GFN1-xTB (tight binding) gives NbMo3SSe7 in P3m1, No. 156 ((0001) in-plane biaxial strain of +0.8%) a calculated band gap E_g of 0.00 eV.
r2SCAN+rVV10 predicts that Nb3Co2Mo2 in R-3m has a calculated band gap E_g of 0.00 eV.
HSE06+D3 predicts that ZrPt2S2Se4 in Cm has a calculated band gap E_g of 1.31 eV.
hybrid DFT (HSE06) gives BiAsO4 (bismuth arsenate) in I41/amd, No. 141 (cell parameters taken from BiTaO4) a calculated band gap E_g of 4.45 eV.
hybrid DFT (HSE06) gives Ag2AlGaTe4 in Pc, No. 7 a calculated band gap E_g of 1.50 eV.
PBEsol+DMFT gives TlNiRhCl6 in P-31m a calculated band gap E_g of 0.98 eV.
DD-RSH-CAM predicts that Rb2LiNF6 in Fm-3m, No. 225 has a calculated band gap E_g of 6.44 eV.
hybrid DFT (HSE06) predicts that CaCu2ZrS4 in I222, No. 23 (under 3 GPa pressure) has a calculated band gap E_g of 0.69 eV.
DFT (r2SCAN) gives Cu4CdAl in C2/m (on the lattice of Cu4ZnAl) (remark: doubtful: it relaxed to a cell whose proportions differ from the given one's by over 8%) a calculated band gap E_g of 0.00 eV.
N12 predicts that LaAg2AlPb in I41/amd, No. 141 has a calculated band gap E_g of 0.00 eV.
hybrid DFT (HSE06) predicts that CoNi4Pd3 in Cmmm, No. 65 has a calculated band gap E_g of 0.00 eV.
hybrid DFT (HSE06) predicts that Nb3Si5C8 in P3m1 (at 3 GPa) has a calculated band gap E_g of 0.00 eV.
hybrid DFT (HSE06) predicts that Lu2Co3NiSi4 in Ibam, No. 72 (Ibam ordering, 50% unlike pairs) has a calculated band gap E_g of 0.00 eV.
Experimentally, Ga0.75Al0.25As (alloy, F-43m) has a band gap of 1.81 eV (film, 300 K, direct, reflectivity). PBEsol+D3 gives Ga3AlAs4 in Cm a calculated band gap E_g of 0.64 eV.
HSE06+D3 predicts that C5H3BrN2Se2 in P1 (at 4 GPa) has a calculated band gap E_g of 2.90 eV.
PBEsol+U gives LaTlS2 in R-3m, No. 166 a calculated band gap E_g of 1.84 eV.
HSE06+D3 gives C5H3I2N in Fmm2, No. 42 a calculated band gap E_g of 4.16 eV.
mTASK predicts that Li9BiSb2 in Immm, No. 71 ((001) in-plane biaxial strain of +1.5%) has a calculated band gap E_g of 2.07 eV.
When N2 (Pa-3) is measured, the optical gap is 8.5 eV (film, 6 K, VUV absorption). r2SCAN+D3(BJ) gives α-nitrogen in Pa-3, No. 205 a calculated band gap E_g of 7.74 eV.
Measurements on unstrained ZnO (P63mc) find a band gap of 3.2 eV (300 K). hybrid DFT (HSE06) predicts that ZnO in P3m1 (+1.2% uniaxial strain along [11-20]) has a calculated band gap E_g of 2.39 eV.
MVS predicts that Ge2SeTe in P4/mmm, No. 123 has a calculated band gap E_g of 0.00 eV.
vdW-DF-C09 gives Ta5Mn4Ni in P4/mmm, No. 123 ((001) in-plane biaxial strain of +1%) a calculated band gap E_g of 0.00 eV.
HSEsol predicts that MnAu8Cu2 in C2/m, No. 12 ((100) in-plane biaxial strain of +0.75%) has a calculated band gap E_g of 0.00 eV.
SCAN0 gives Ba3MoO6 in C2/m, No. 12 ([100], [010] shear strain component = +2.25%) a calculated band gap E_g of 4.39 eV.